When Bi₂O₅Rb₂ (Pbam, no. 55) is calculated with r2SCAN, the share of sunlight that a flat surface absorbs is 68 %, the plasmonic quality −ε1/ε2 at 633 nm is 0.00, the reflectance at 633 nm is 17 %, the transmittance of daylight through a film 10 nm thick is 81 %, the contrast of the reflectance between polarisations at 633 nm is 18 points and the ratio of the second-greatest to the greatest of the three principal plasma energies is 0.51.

When AuSiTb (P6₃mc, no. 186) is calculated with PBEsol, harmonic, the top of the phonon spectrum by PBEsol is 345 cm⁻¹, the most imaginary phonon (negative, or 0 if there is none) by PBEsol is 0 cm⁻¹, the lowest optical phonon at Γ (negative if imaginary) by PBEsol is 70 cm⁻¹, the mean frequency of Au's vibrations by PBEsol is 87 cm⁻¹, the root-mean-square displacement of Au along one axis at 298 K by PBEsol is 0.099 Å and the root-mean-square displacement of Au along one axis at 0 K by PBEsol is 0.0353 Å.

We ran r²SCAN+rVV10 on Bi₃BrI (C2/m, no. 12) and found that its calculated least direct gap is 0.74 eV.

When CoNbP (Pnma, no. 62) is calculated with PBEsol, from the Fermi surface, the mean plasma frequency is 2.59 eV.

We ran r2SCAN on AgBaBi (P6₃/mmc, no. 194) and found that its volume is 33.5 Å³/atom. As measured, AgBaBi (P63/mmc) has a volume of 32.39 Å³/atom (diffraction).

We ran r²SCAN+rVV10 on HfI₆Sc (R3, no. 146) and found that its highest plasma frequency is 1.15 eV and its ratio of the highest to the middle plasma frequency is 1.0.

We ran HSE06 on Th2N2Te (I4/mmm) and found that its calculated least direct gap is 2.40 eV, its density is 9.38 g/cm³ and its energy above competing phases is -368 meV/atom. When it is measured, the density is 9.44 g/cm³ ((Na0.25Bi0.75)2O2Cl type, X-ray density).

When F₆Hg₂Sn (P-1, no. 2) is calculated with PBEsol, the calculated band gap is 2.40 eV.

We ran a learned potential, on a structure that the potential relaxed and DFT didn't on Ca₃MgN (Pm-3m, no. 221) and found that its volume by a learned potential, on a structure that it relaxed and DFT didn't is 24.94 Å³ per atom, its formation energy by a learned potential, on a structure that it relaxed and DFT didn't is -0.442 eV per atom and its energy above rivals by a learned potential, on a structure that it relaxed and DFT didn't is 61 meV per atom.

We ran RPBE against the same mixture on AuLi₂Sb (F-43m, no. 216) (compare: mixture) and found that its energy in RPBE above the mixture of its competing phases is 1 meV per atom.

When F₃Rb (Pnnm, no. 58) is calculated with HSE06, the calculated least direct gap is 4.41 eV.

When HK₂NbO₄ (P1, no. 1) is calculated with r2SCAN, the net moment is 0.00 μB/atom.

We ran r²SCAN+rVV10 on skutterudite rhodium triarsenide and found that its field gradient Vzz at As is -14.09 10²¹ V/m², its asymmetry η of the gradient at As is 0.65, its quadrupole resonance frequency of ⁷⁵As is 56.57 MHz and its quadrupole coupling of ⁷⁵As is 105.98 MHz.

We ran r2SCAN on BBa₂F₂LiO₃ (Pmc2₁, no. 26) and found that its calculated band gap is 4.53 eV.

We ran r²SCAN+rVV10 on GeSb2O6 (P312) and found that its energy of formation is -1.58 eV/atom.

When BaBiRa (I4/mmm, no. 139) is calculated with r²SCAN+rVV10, the volume is 46.6 Å³/atom.

We ran r2SCAN on NaPd2 (P63/mmc) and found that its density is 7.33 g/cm³, its energy above competing phases is 33 meV/atom, its cohesive energy is 3.23 eV/atom and its states at Fermi level is 0.76 per eV per atom.

When Ba2Ga2H9F (R3) is calculated with r2SCAN, the density is 3.93 g/cm³, the energy above competing phases is 36 meV/atom and the cohesive energy is 2.94 eV/atom.

When GeO₂ (germanium oxide) (R3, no. 146) is calculated with HSE06, the calculated band gap is 5.76 eV. When GeO2 (rutile, P42/mnm) is measured, the band gap is 4.68 eV (10 K, optical absorption).

We ran r²SCAN+rVV10 on AlBi₂Na₃ (Ibam, no. 72) (remark: without LO-TO splitting) and found that its top optical phonon is 278 cm-1.

We ran r2SCAN on Ca₂CuPS (P6₃/mmc, no. 194) and found that its net moment is 0.00 μB/atom.

We ran r²SCAN+rVV10 on Be₃Br₄I₄Zn (C2, no. 5) and found that its energy of formation is -0.88 eV/atom.

When Na2TiO3 (C2/m) is calculated with HSE06, the calculated band gap is 4.69 eV.

We ran at 0 K, r²SCAN on AgAl₅S₈ (F-43m, no. 216) and found that its largest clamped Pockels coefficient r is 0.23 pm/V, its largest clamped n³r over the permittivity along the field is 0.30 pm/V and its clamped n³r in the best direction is 3.3 pm/V.